First-principles data

- Ga2Al5As7 (C2), +3% biaxial strain in the (100) plane: GFN1-xTB (tight binding) average volume per atom 22.9 A^3/atom
- CrVO4-III, -0.5% [001] uniaxial strain: PET-OMat-S (machine-learned potential) average volume per atom 12.2 A^3/atom; vs measured: unstrained CrVO4 (Cmcm): volume = 11.38 Å³/atom (diffraction)
- Ba2PbHf3O9 (P4/mmm), +1.5% (110) biaxial strain: PBE average volume per atom 15.0 A^3/atom
- ZnGa2S4 (R-3m): rev-vdW-DF2 average volume per atom 20.4 A^3/atom